First-principles data

According to DFT (LDA), trigonal SnPb2S2Te (P3m1) (remark: doubtful: the gap is so narrow that the bands may be inverted) has a CBM effective mass of 0.12 m₀.

At the DFT (r2SCAN) level, trigonal Cr2Ta4C3 (P3m1) shows a heat of formation of -0.4 eV atom⁻¹.

According to MS2, trigonal Nb2W2CN (P3m1) has a DOS near E_F (about ±0.2 eV) of 0.481 states/eV per atom.

According to hybrid DFT (HSE06), monoclinic Al7Ni2Nb2Ta (Cm) (-3% uniaxial strain along [010]) has a theoretical E_gap of 0.0 eV.

At the DFT (r2SCAN) level, tetragonal Pt2Pu2Ge (P4/mbm) (remark: not the ground state) shows a DOS near E_F (about ±0.2 eV) of 1.061 states/eV per atom, a degree of spin polarisation around E_F of 63.91 % and a maximum local spin moment of 4.705 μ_B.

At the DFT-PBEsol level, tetragonal TaZrScO6 (P4_2nm) (+2.25% shear strain between [001] and [110]) shows a theoretical E_gap of 3.3 eV.

At the DFT (r2SCAN) level, trigonal InCoFe (P3m1) shows a DOS near E_F (about ±0.2 eV) of 0.769 states/eV per atom, a degree of spin polarisation around E_F of -54.83 % and a maximum local spin moment of 2.920 μ_B.

According to PET-OMat-S (machine-learned potential), rhombohedral PbIrFeMo (R3m) has a volume of 16 Å³/atom.

According to PET-OMat-S (machine-learned potential), V4W (I4/m) has a heat of formation of 0.0 eV atom⁻¹.

According to DFT (r2SCAN), tetragonal WO3 (P4/ncc) (remark: doubtful) has a directionally averaged hole effective mass (harmonic mean) of 1.764 m₀.

At the DFT-PBEsol level, stillwellite-type lead borophosphate (-1.2% biaxial strain in the (10-10) plane) shows a volume of 12 Å³/atom. Experimentally, unstrained PbBPO5 (P3121) has a volume of 11.55 Å³/atom (diffraction).

At the PET-OMat-S (machine-learned potential) level, monoclinic AuCuPd6 (P2/m) shows a volume of 15 Å³/atom.

According to MACE-MPA-0 (machine-learned potential), Ti3Rh6In2Sn (Immm) (remark: without LO-TO splitting) has a highest-frequency Γ mode without LO–TO splitting of 224 cm⁻¹.

According to hybrid DFT (HSE06), MgMnTeO6 (P312) (at 8 GPa) (remark: not the ground state) has a theoretical E_gap of 3.7 eV.

According to DFT (r2SCAN), La2Li3AlSn4 (P-4m2) has a volume of 23 Å³/atom.

At the r²SCAN+D3(BJ) level, rhombohedral Bi4Te3 (R-3m) shows a heat of formation of -0.2 eV atom⁻¹.

According to hybrid DFT (HSE06), Ba3Be3As2PH3 (R3) (+2.4% biaxial strain in the (10-10) plane, other dimensions held) has a theoretical E_gap of 2.1 eV.

According to hybrid DFT (HSE06), BN (P-6m2) (+2% uniaxial strain along [1-100]) has a theoretical minimum direct energy gap of 5.769 eV. As measured, BN (hexagonal (layered), P63/mmc) has a smallest direct gap of 6.42 eV (film, 300 K, photocurrent excitation spectroscopy).

At the MACE-MPA-0 (machine-learned potential) level, orthorhombic Ni3Ti2 (Cmcm) shows a heat of formation of -0.4 eV atom⁻¹.

At the r²SCAN+rVV10 level, tetragonal gallium(III) nitride (P4_2/mnm) shows a theoretical minimum direct energy gap of 2.305 eV. In the lab, GaN (wurtzite, P63mc) shows a band gap of 3.4 eV (at Γ).

At the DFT-PBEsol level, MoPt3 (P63/mmc) shows a heat of formation of -0.3 eV atom⁻¹.

According to DFT-PBEsol, rhombohedral AlGa2Ni4Lu (R-3m) has a lowest optical phonon frequency at Γ (imaginary shown as negative) of 90.86 cm⁻¹.

At the DFT (r2SCAN) level, Hf2Ge (I4/mcm) (+1.6% biaxial strain in the (110) plane) shows an energy relative to the unstrained structure of 8.580 meV atom⁻¹ and an average of the two in-plane principal stresses (tension taken as positive) of 4.344 GPa.

According to r²SCAN+SOC, BaPd2Ga (Pmmn) has a DOS near E_F (about ±0.2 eV) of 0.344 states/eV per atom.

According to SevenNet-0 (machine-learned potential), SnGeO4 (Cmmm) has a volume of 11 Å³/atom.

According to rev-vdW-DF2, monoclinic PtZr2HfSe8 (Pm) has a volume of 24 Å³/atom.

According to r²SCAN-L, Al4SiC4 (P63mc) (-3% biaxial strain in the (0001) plane) has a directionally averaged hole effective mass (harmonic mean) of 1.061 m₀, an energy relative to the unstrained structure of 33.19 meV atom⁻¹ and an average of the two in-plane principal stresses (tension taken as positive) of -16.61 GPa.

According to PET-OMat-S (machine-learned potential), cubic As4GeS8 (F-43m) has a heat of formation of -0.1 eV atom⁻¹.

At the DFT (r2SCAN) level, Fe7Pt (Cmmm) shows a theoretical E_gap of 0.0 eV.

According to DFT (r2SCAN), Y4HfTi3O14 (R-3m) has a heat of formation of -3.8 eV atom⁻¹.

At the hybrid DFT (HSE06) level, BaCoO2 (Cmme) (-0.75% biaxial strain in the (010) plane) shows a net spin moment of 0.0 Bohr magnetons per atom.

At the DFT-PBEsol level, V2PdLi (P4/mmm) (remark: doubtful) shows a mean carrier speed at the Fermi energy of 3.156 10⁵ m/s.